Simulation summary

hcp Co, -1.2% biaxial strain parallel to (0001) by PBEsol → density of states within about 0.2 eV of the Fermi energy 0.864 states/eV per atom, spin polarization P close to the Fermi level -62.40 %, largest atomic spin magnetic moment 1.558 μB, strain energy 5.168 meV per atom, ⟨σ∥⟩ (tension positive) -6.532 GPa; vs expt.: unstrained Co (P63/mmc): ordered moment 1.71 μB (powder, for Co)
trigonal GaAl2B3N6 in P3m1, no. 156, P = 4 GPa by r2SCAN+rVV10 → average volume per atom 8.0 A^3/atom